Calculated properties

According to r²SCAN+rVV10, a free-standing 2D crystal of MnBi$_2$Se$_2$Te$_2$ in R3m (2 layers) (remark: doubtful) has an ionisation energy of 4.32 eV.

According to DFT-LDA, Ge2SSe in R3m has a cell length a of 3.817 angstrom and a lattice parameter c of 19.12 angstrom.

According to GGA-PBEsol, Mg$_{\mathrm{Pb}}$ in Ti$_3$Pb in P6$_3$/mmc (under +1.2% of biaxial strain in the (0001) plane, 16.7% Mg) has an electronic DOS in a window of about ±0.4 eV centered on the Fermi energy of 1.270 states/eV per atom.

According to revPBE, the (100) surface of ZrTiO4 in C2/m (10.1 Å film) (remark: doubtful: it includes the strain energy of another functional's geometry) has a γ$_{surf}$ of 0.94 J/m^2.

According to GGA-PBE, Au$_3$NbSe$_3$S in R3m has a bulk elastic modulus of 32 GPa.

According to HSE06+D3(BJ), a free-standing 2D crystal of Sb$_2$Se$_3$ in Pnma (1 layer) has a calculated band gap E$_g$ of 1.34 eV. In experiments on bulk Sb2Se3 (orthorhombic, Pnma), the band gap is 1.2 eV (0 K, approximate).

According to PBEsol0, F$_{\mathrm{S}}$ (site 2 of 3) in ordered MoS$_{1.5}$Se$_{0.5}$ in P3m1 (1 in 12) has a calculated widest band gap in the vicinity of the Fermi level of 0.268 eV, a calculated gap between the highest occupied and lowest unoccupied levels of 0.000 eV, a net spin magnetization integrated over the cell of 1 μ_B and a largest single-site spin moment (m$_{max}$) of 0.312 μ_B. As measured, MoS1.5Se0.5 (alloy, P63/mmc) has an optical gap of 1.79 eV (1 layer, photoluminescence).

At the r²SCAN level, the (11$\bar{2}$0) In$_2$NP surface in R3m (7.6 Å film) (remark: doubtful: it includes the strain energy of another functional's geometry) shows a γ$_{surf}$ of 0.58 J/m^2.

According to r²SCAN, neutral Va$_{\mathrm{N}}$ (site 3 of 8) in ordered Si$_{0.5}$Ge$_{2.5}$N$_4$ in Pm (28-atom cell, from the pure elements) (remark: doubtful: it includes the strain energy of another functional's geometry) has a formation energy of 2.94 eV.

At the GGA-PBEsol level, the (11$\bar{2}$0) ordered Cd$_{0.25}$Zn$_{0.75}$O surface in P3m1 (4.9 Å film) shows a calculated band gap E$_g$ of 1.32 eV. As measured, Cd0.25Zn0.75O (alloy, P63mc) has a band gap of 2.46 eV (film, near-band-edge luminescence).

At the r²SCAN level, Sb substituting for Se (site 3 of 4) in TiSnSe4 in P3m1 (1 in 16) (remark: doubtful: it includes the strain energy of another functional's geometry) shows a substitution energy E$_{sub}$ of 2.03 eV.

At the MACE-MPA-0+D3(BJ) (machine-learned potential) level, LaY3Al4O12 in Im-3m shows an atomic volume of 10.2 Å3/atom.